Simulation summary

Ba2LaTaO6 (space group R-3, rhombohedral), +3% biaxial strain in the (0001) plane by DFT-r2SCAN => elastic strain energy 20.48 meV per atom, mean in-plane stress (negative in compression) 6.615 GPa
SnPS3 (space group P21/c, monoclinic), +1.5% biaxial strain in the (001) plane, other dimensions held by WC (remark: doubtful: it includes the strain energy of another functional's geometry) => elastic strain energy 9.969 meV per atom
RuCo4Ni2 (space group Cm, monoclinic), +1.6% biaxial strain in the (010) plane, other dimensions held by DFT (LDA) => average DOS within approximately ±0.2 eV of the Fermi level 1.413 states/eV per atom, near-E_F spin polarization -25.41 %, highest spin moment of any atom 1.497 μB
Ta2NbRu3 (space group P4/mmm, tetragonal) by DFT-PBE => average DOS within approximately ±0.2 eV of the Fermi level 0.767 states/eV per atom
Sn4Pb9Si3 (space group P3m1, trigonal) by DFT-PBE => average DOS within approximately ±0.4 eV of the Fermi level 0.328 states/eV per atom
ordered Ge0.125Si0.875C (space group P3m1, trigonal) by PET-OMat-S (machine-learned potential) => E_f -0.17 eV per atom
ScTaCO (space group P-6m2, hexagonal) by WC (remark: doubtful: it includes the strain energy of another functional's geometry) => E_f -1.58 eV per atom
Ga5Al2N7 (space group R-3m, rhombohedral) by RPBE => hole conductivity effective mass (directional harmonic mean) 0.721 m0
BaCaHfTiO6 (space group I-4, tetragonal), at 10 GPa by DFT-HSE06 => theoretical E_g^dir 4.589 eV
PbSiBr6 (space group C2, monoclinic) by MACE-MPA-0+D3(BJ) (machine-learned potential) => E_f -0.98 eV per atom
half-Heusler YNiBi by PET-OMat-S (machine-learned potential) => polycrystalline P-wave velocity 4.160 km s⁻¹, polycrystalline transverse sound velocity 2.437 km s⁻¹, θ_D^el 283.9 K
Sc2Ga2AlN5 (space group R3m, rhombohedral) by DFT (LDA) => hole conductivity effective mass (directional harmonic mean) 0.671 m0
WZ InAs, +1% biaxial strain in the (11-20) plane by GFN1-xTB (tight binding) (remark: without LO-TO splitting) => highest Γ-point phonon frequency 229 cm-1; vs experiment: InAs (P63mc): highest zone-centre phonon 217.2 cm⁻¹ (nanostructure, 78 K, Raman scattering)
TiF3 (space group Pm-3m) by DFT-PBE => average DOS within approximately ±0.4 eV of the Fermi level 0.506 states/eV per atom, near-E_F spin polarization 96.30 %, highest spin moment of any atom 0.909 μB
Cs2TlMnF6 (space group Fm-3m) by DFT-PBEsol => theoretical energy gap 0.00 eV
PbSn5C6 (space group P3m1) by PBE+D3 (remark: doubtful: it includes the strain energy of another functional's geometry) => E_f 0.83 eV per atom
SrAu2ZrSe4 (space group Imm2, orthorhombic) by DFT-PBE => theoretical energy gap 0.00 eV
HfSnS4 (space group P3m1, trigonal) by PBE+D3(BJ) => theoretical energy gap 1.05 eV
LaLuY2O6 (space group Pm, monoclinic), -3% uniaxial strain along [010], other dimensions held by DFT-r2SCAN => average nearest-neighbor distance 2.244 Å, smallest first-neighbour distance of oxygen 2.148 Å, d_max from O to its first coordination shell 3.027 Å
CaMgGe (space group F-43m, cubic), -3% biaxial strain in the (111) plane, other dimensions held by DFT-r2SCAN => elastic strain energy 17.54 meV per atom, mean in-plane stress (negative in compression) -3.722 GPa
YScInN3 (space group P-3m1, trigonal), +3% biaxial strain in the (0001) plane by DFT-PBE => a-axis lattice constant 3.444 Å, c-axis lattice parameter 16.00 Å, crystallographic density D_x 5.876 g/cm³, average nearest-neighbor distance 2.377 Å, smallest first-neighbour distance of nitrogen 2.320 Å, d_max from N to its first coordination shell 2.444 Å
Rb4ZrSe4 (space group P-43m, cubic), +2% biaxial strain in the (110) plane, other dimensions held by PET-OMat-S (machine-learned potential) => elastic strain energy 2.663 meV per atom, mean in-plane stress (negative in compression) 0.504 GPa
ordered PbS0.75Se0.25 (space group R-3m, rhombohedral) by DFT-PBE => cell volume per atom 27.8 Å^3/atom
orthorhombic PtSi (space group Pnma, orthorhombic) by DFT-PBEsol => d_max from Pt to its first coordination shell 2.904 Å
Hf2TiC3 (space group P2/m, monoclinic), -3.6% biaxial strain in the (001) plane by DFT-PBEsol => cell volume per atom 10.9 Å^3/atom
TiO2 (space group Fd-3m, cubic) by Buckingham (force field) => cell volume per atom 25.5 Å^3/atom; vs experiment: TiO2 (P42/mnm): volume 10.40 Å³/atom (diffraction)
KEuHfWO6 (space group F-43m, cubic), at 4.5 GPa by MACE-MPA-0 (machine-learned potential) => cell volume per atom 13.3 Å^3/atom
NiAuSn8 (space group C222) by SevenNet-l3i5 (machine-learned potential) => cell volume per atom 24.8 Å^3/atom
GdNi3B (space group Pm-3m, cubic) by revPBE => average DOS within approximately ±0.2 eV of the Fermi level 0.942 states/eV per atom, near-E_F spin polarization -8.87 %, highest spin moment of any atom 7.031 μB
Sc3In2N5 (space group I4/mmm), +1.5% biaxial strain in the (110) plane, other dimensions held by DFT-PBEsol => elastic strain energy 6.941 meV per atom, mean in-plane stress (negative in compression) 6.342 GPa
AuTlH4 (space group Cmmm, orthorhombic) by DFT-PBE (remark: doubtful: it includes the strain energy of another functional's geometry) => E_f 0.33 eV per atom
SmYO2F2 (space group R3m, rhombohedral) by DFT-r2SCAN => N(E_F) 1.649 states/eV per atom, near-E_F spin polarization 100 %, highest spin moment of any atom 4.918 μB